1. Bi1 S2 Sb3 Te4 (space group R3m, #160): r²SCAN+D3(BJ)-ATM volume per atom 30.2 Å³ per atom
2. ordered InAs₀.₈Sb₀.₂ (space group I4̄, #82): PET-OMat-S (machine-learned potential) lowest optical phonon frequency at Γ (imaginary shown as negative) 53.12 1/cm, lattice thermal conductivity (κxx + κyy + κzz)/3 at 300 K 11.37 W/m-K, lattice thermal conductivity κ⊥ (normal to c) at 300 K 11.54 W/m-K, c-axis lattice thermal conductivity at 300 K 11.02 W/m-K, average κL at 300 K (isotopically pure) 11.39 W/m-K
3. ordered SnS₀.₅Se₀.₅Te (space group P3m1, #156): rVV10 (remark: doubtful: it relaxed to a cell whose proportions differ from the given one's by over 8%) formation energy per atom -0.19 eV per atom
4. Al1 P1 S1 Si1 (space group P3m1, #156): rev-vdW-DF2 hole conductivity effective mass (directional harmonic mean) 0.471 m0, shear modulus (VRH average) 22.50 GPa, Young's modulus (Voigt–Reuss–Hill average) 56.00 GPa, C11 136.3 GPa, C12 29.55 GPa
5. magnesium telluride (space group F4̄3m, #216): r²SCAN50 computed minimum direct energy gap 5.525 eV; vs lab value: band gap = 3.5 eV (quoted in the Experimental column of Table 1)
6. Rb2AsOF5 (space group I4mm), +1% biaxial strain in the (110) plane: hybrid DFT (HSE06) computed minimum direct energy gap 5.472 eV
7. ordered AgIn₀.₅Al₀.₅Se₂ (space group I4̄, #82): rSCAN (remark: doubtful: it includes the strain energy of another functional's geometry) formation energy per atom -0.64 eV per atom
8. Pd1 Y1 Zn4 (space group R3m, #160): DFT (r2SCAN) volume per atom 16.6 Å³ per atom
9. Al1 Rh1 Ru4 (space group P6̄m2, #187): DFT (PBEsol) volume per atom 13.5 Å³ per atom
10. D022 titanium trialuminide (space group I4/mmm, #139): DFT (r2SCAN) lowest optical phonon frequency at Γ (imaginary shown as negative) 206.0 1/cm
11. stannite Cu2CdGeSe4 (space group I-42m): OFR2 formation energy per atom -0.36 eV per atom
12. Na2Be2SbAs (space group P-6m2), 1 + 1 superlattice: MS0 formation energy per atom -0.33 eV per atom
13. Al2 Cu1 Ni1 (space group I4̄m2, #119): DFT (PBEsol) bulk elastic modulus 150 GPa
14. SrPtGe3 (space group I4mm), at 5 GPa: r²SCAN+SOC volume per atom 19.6 Å³ per atom
15. Ba1 Sn3 Te4 (space group Pm3̄m, #221): DFT (LDA) computed band gap 0.19 eV
16. ordered Hf₀.₅Ti₀.₅Al₃ (space group P6̄m2, #187): DFT (r2SCAN) ρ(300 K) 26.6 μΩ·cm